Task: estimate the PET-MAD-S 1.6+D3(BJ) (machine-learned potential) result for rhombohedral Y2Sc3Al2N7 in R3m.
Answer: bulk modulus K 195 GPa

Task: estimate the PET-OMat-S (machine-learned potential) result for cubic platinum in Fm-3m.
Answer: G_Hill 46.08 GPa, E_VRH 130.2 GPa, elastic stiffness constant C11 277.2 GPa, elastic stiffness constant C12 237.2 GPa and elastic stiffness constant C44 79.71 GPa
Measurements on Pt (Fm-3m) find a shear modulus of 61.2 GPa (fcc), a Young's modulus of 166 GPa (fcc), a C11 of 358 GPa (extrapolated to 0 K), a C12 of 251 GPa (cubic, single crystal, 298 K) and a C44 of 77 GPa (extrapolated to 0 K).

Task: estimate the vdW-DF2 result for orthorhombic CoNi3Si8 in Pmmm (-0.75% biaxial strain in the (001) plane).
Answer: electronic DOS in a window of about ±0.4 eV centered on the Fermi energy 0.187 states/eV per atom

Task: estimate the PW91 result for cubic CdZn2Sn in F-43m (remark: doubtful: the k-mesh, or the interpolation on it, may be too coarse).
Answer: electronic DOS in a window of about ±0.2 eV centered on the Fermi energy 0.344 states/eV per atom

Task: estimate the GFN1-xTB (tight binding) result for hexagonal NbWS2Se2 in P-6m2 (-1.5% uniaxial strain along [11-20]).
Answer: electronic DOS in a window of about ±0.2 eV centered on the Fermi energy 0.770 states/eV per atom, energy relative to the unstrained structure -0.099 meV atom⁻¹ and uniaxial tensile stress (negative in compression) -0.476 GPa

Q: What does GLLB-SC give for MgZnSe2 in P3m1 (+0.75% uniaxial strain along [0001])?
A: The calculated band-gap energy is 2.9 eV.

Q: What does PBEsol give for Ta2NbWO8 in Imm2 (+1.6% biaxial strain in the (001) plane)?
A: The lattice strain Δd/d0 of the (001) planes is -1.604 %.

Q: What does PET-OMat-S+D3(BJ) (machine-learned potential) give for trigonal ordered WS1.5Se0.5 in P3m1?
A: The cell volume per atom is 18 Å³/atom.

Task: estimate the PBE result for cubic lanthanum manganite in Pm-3m.
Answer: density ρ 6.767 g/cc, mean nearest-neighbor separation 2.112 Å, cell parameter a 3.901 Å and average nearest-neighbor distance at the 6-coordinate Mn site 1.950 Å
Experimentally, LaMnO3 (Pnma) has a density of 6600 kg/m³ (298 K, from lattice constants).

Q: What does HSE06 give for Sc3AlN4 in Cmmm?
A: The calculated smallest valence-to-conduction band gap at the same k-point is 1.258 eV.

Task: estimate the PBEsol result for trigonal HfNb5CN5 in P3m1.
Answer: calculated band-gap energy 0.0 eV

Task: estimate the PBEsol result for monoclinic TaVO5 in P2/m (at 5 GPa).
Answer: hole effective mass (harmonic mean over directions) 1.990 m_e

Task: estimate the vdW-DF-cx result for tetragonal ordered Ba0.5Ca0.5NbO3 in P4mm.
Answer: electronic DOS in a window of about ±0.2 eV centered on the Fermi energy 0.244 states/eV per atom

Q: What does PET-OMat-S (machine-learned potential) give for ReO3-type molybdenum trioxide in Pm-3m (on the lattice of ReO3)?
A: The wavenumber of the lowest-lying optical phonon at the Brillouin zone centre (negative if imaginary) is -296.9 1/cm.

Task: estimate the PET-OMAD-S (machine-learned potential) result for monoclinic ordered Na0.5Li0.5GeTaO5 in C2 (at 2 GPa).
Answer: cell volume per atom 12 Å³/atom

Task: estimate the PBEsol result for rutile-type ZrO2 in P42/mnm (+2.4% biaxial strain in the (001) plane).
Answer: cell parameter a 4.970 Å, cell parameter along the c axis 3.197 Å, density ρ 5.182 g/cc, mean nearest-neighbor separation 2.103 Å, min. O–1NN distance 2.103 Å and longest center-to-vertex distance in the O coordination polyhedron 2.148 Å
In experiments on unstrained ZrO2 (monoclinic, P21/c), the density is 5.83 g/cm³ (theoretical (fully dense)).